First-principles data

- zirconium(III) nitride (ZrN) in P63/mmc: DFT (PBE) density of states within about 0.2 eV of the Fermi level 0.275 states/eV per atom, mean Fermi velocity 4.586 10⁵ m/s
- Ga8S3Se3Te2 in Cm: PET-OMat-S+D3(BJ) (machine-learned potential) (remark: without LO-TO splitting) top optical phonon 310 cm⁻¹
- ordered Ge0.75Si0.25 in P-6m2, ε_[0001] = -1.5%, uniaxial: GFN1-xTB (tight binding) (remark: without LO-TO splitting) top optical phonon 329 cm⁻¹
- vacancy-ordered double perovskite Cs2SnCl6 in Fm-3m, at 2 GPa: GW (G0W0@PBE) calculated smallest direct gap 4.898 eV [measured: Cs2SnCl6 (cubic vacancy-ordered double perovskite, Fm-3m) at ambient pressure: optical gap = 3.97 eV (powder, UV-visible reflectance/absorption)]